Compound; Symmetry; System; Method; Result; experiment
trigonal LiYTe2 (lithium yttrium telluride); P-3m1; -; HSE; calculated minimum direct band gap 2.47 eV; -
monoclinic Hf5Sn2S12 (hafnium tin sulfide); C2/m; -; GGA-PBE; calculated minimum direct band gap 1.31 eV; -
Heusler Au2InLa; -; -; r²SCAN; magnetic moment per atom 0.00 μB/atom; -
monoclinic Tl2HgO2 (thallium mercury oxide); C2/m; -; rev-vdW-DF2; volume per atom 22.9 Å3/atom; -
wolframite-type MgO4W; -; -; HSE; "calculated minimum direct band gap 5.04 eV; ρ_calc 6.89 g/cm3; energy above the convex hull of competing phases -83 meV atom⁻¹"; band gap = 4.95 eV (77 K, excitation threshold of thermally stimulated luminescence), density = 6.89 g/cm³
Ta5SiC4; P-6m2; no spin; GGA-PBE; "ρ_calc 13.32 g/cm3; cohesion energy 8.22 eV per atom; DOS at the Fermi level 0.35 per eV per atom"; -
tetragonal intermetallic CsRaBi; P4/nmm; -; HSE; calculated minimum direct band gap 0.75 eV; -
CsRbKSb; F-43m; -; HSE; calculated electronic band gap 1.68 eV; -
tetragonal Ag2NiO2Se2Sr2; I4/mmm; -; r²SCAN; "ρ_calc 6.52 g/cm3; energy above the convex hull of competing phases 22 meV atom⁻¹; cohesion energy 4.24 eV per atom"; -
monoclinic NaMn4O8 (sodium manganese oxide); C2/m; -; r²SCAN; volume per atom 12.4 Å3/atom; -
tetragonal CeAlSi (cerium aluminum silicide); I4_1md; -; GGA-PBE; formation energy from the elements -0.58 eV per atom; -
orthorhombic V4NiZnB4 (vanadium nickel zinc boride); Pmm2; -; r²SCAN; formation energy from the elements -0.68 eV per atom; -